RPBE gives RuPtPdNi (Pmmm) (on the lattice of FePtPdNi) a mean density of states in a window of roughly ±0.2 eV centred on EF of 1.504 states/eV per atom, an average electron speed at the Fermi level of 3.008 10⁵ m/s and a largest on-site spin moment of 0.000 Bohr magnetons.

PBE gives As1 Ba2 Br2 Cs1 (P6̄m2, #187) a stiffness matrix element C33 of 38.52 GPa and a stiffness matrix element C44 of 9.06 GPa.

PBE0@PBE predicts that Al1 Au1 Se2 (Pmn2₁, #31) (uniaxially strained by -1.2% along [100]) (remark: doubtful: the step to a band edge, which was taken from another method's bands, may not hold here) has a calculated Eg^dir of 1.621 eV.

PBE predicts that K1 Mg1 Sb1 (P4/nmm, #129) (-2% equibiaxial strain in (001)) (remark: without LO-TO splitting) has a maximum zone-center phonon frequency (no LO-TO splitting) of 268 cm⁻¹.

r²SCAN gives In2 O9 V4 (C2/m, #12) a total magnetic moment per atom of 0.27 μB/atom.

PET-OMAD-S (machine-learned potential) gives sphalerite-type CdTe (uniaxially strained by +2.4% along [111]) an atomic volume of 34.6 Å3/atom. Measurements on unstrained CdTe (F-43m) find a volume of 34.01 Å³/atom (diffraction).

WC predicts that In1 N2 Sc1 (C2/m, #12) has a calculated Eg^dir of 1.303 eV.

LDA predicts that Al1 As2 B3 N6 (P3m1, #156) has a mean density of states in a window of roughly ±0.4 eV centred on EF of 0.178 states/eV per atom.

HSE06@PBE predicts that a freestanding sheet of S1 Se1 W1 (uniaxial ε = +2% along the shortest lattice translation) has an electron affinity (EA) of 3.53 eV.

GLLB-SC gives O2 Si1 (P4₁2₁2, #92) (at 4 GPa) a calculated bandgap of 9.85 eV. In experiments on O2 Si1 (phase not stated) at ambient pressure, the band gap is 9.0 eV (indirect).

HSE06@PBE gives a freestanding sheet of O1 Tl2 (isotropic in-plane strain of -3%) a calculated Eg^dir of 1.245 eV.

AM05 predicts that MgTe (Fm-3m) (started as P3221) has a heat of formation of -0.79 eV atom⁻¹. Measurements on MgTe (P63mc) find a formation enthalpy of -208 kJ/mol (powder, tabulated experimental enthalpy).